Calculated properties

Formula, Symmetry, Case, experiment, Functional, Remark, Result
elpasolite K₂LiAlF₆, -, "temperature: 300, mass of: Li, mass: 1.0", -, "Boltzmann equation in r2SCAN, with Li's mass set to 1", -, "mean lattice thermal conductivity at 300 K by the Boltzmann equation in r2SCAN, with one element's mass changed 3.67 W/(m K); lattice thermal conductivity in its best direction at 300 K by the Boltzmann equation in r2SCAN, with one element's mass changed 3.67 W/(m K); lattice thermal conductivity in its worst direction at 300 K by the Boltzmann equation in r2SCAN, with one element's mass changed 3.67 W/(m K); ratio of the best direction's lattice thermal conductivity to the worst's at 300 K by the Boltzmann equation in r2SCAN, with one element's mass changed 1.00; mean lattice thermal conductivity with one isotope of each element at 300 K by the Boltzmann equation in r2SCAN, with one element's mass changed 3.68 W/(m K); mean width of the phonons, as a share of their frequency, at 300 K by the Boltzmann equation in r2SCAN, with one element's mass changed 3.56 %"
CaMg₄Au₂, P4₂/mnm, (701) face, -, r2SCAN, -, work function 3.4 eV
InGeS₃, P3̄1m, -, -, HSE06, -, calculated band gap 2.4 eV
MgZnS₂, Pna2₁, temperature: 300, -, r2SCAN+rVV10, -, lattice thermal conductivity in its best direction at 300 K by the Boltzmann equation in r2SCAN 13.57 W/(m K); mean lattice thermal conductivity with one isotope of each element at 300 K by the Boltzmann equation in r2SCAN 13.30 W/(m K); share of the heat-carrying phonons' scattering that is by four-phonon collisions at 300 K by the Boltzmann equation in r2SCAN 8.8 %; free path beyond which half of the heat is carried at 300 K by the Boltzmann equation in r2SCAN 194.8 nm; lattice thermal conductivity along a at 300 K by the Boltzmann equation in r2SCAN 12.38 W/(m K); lattice thermal conductivity along b at 300 K by the Boltzmann equation in r2SCAN 12.71 W/(m K)
Cu₂SiTe₃, Cc, (101) face, -, r2SCAN, may be polar, surface energy 0.4 J/m²
Cu₂S, P4₃2₁2, -, volume = 15.02 Å³/atom (diffraction), HSEsol, -, volume 14 Å³ per atom
PrZnGa₃, I4̄m2, (110) face, -, r2SCAN, -, surface energy 0.9 J/m²
Nd4Rh2Hg5, P2/m, -, -, r2SCAN, -, energy of formation -0.6 eV per atom
YMgGa, P6̄2m, -, -, r2SCAN, -, mean absorption of a small sphere in water from 400 to 700 nm 15.0 μm² per μm³
LuAuO₂, R3̄m, -, -, r2SCANh, -, volume 16 Å³ per atom
Na₂PdH₂, I4/mmm, -, -, r2SCAN, -, "resistivity at 300 K of a square wire 8 nm wide in r2SCAN, with any correction for spin-orbit coupling 67.4 μΩ cm; Drude lifetime of the electrons at 300 K in r2SCAN, with any correction for spin-orbit coupling 47.0 fs; phonon-limited resistivity at 77 K by Ziman's formula 4.49 μΩ cm; plasma energy in r2SCAN, with any correction for spin-orbit coupling 1.69 eV; rise of the phonon-limited resistivity with temperature at 300 K in r2SCAN, with any correction for spin-orbit coupling 0.499 % per K; ratio of the highest to the lowest resistivity by direction in r2SCAN, with any correction for spin-orbit coupling 13.40"
antiperovskite Ti₃TlN, -, (310) face, -, r2SCAN, -, work function 3.8 eV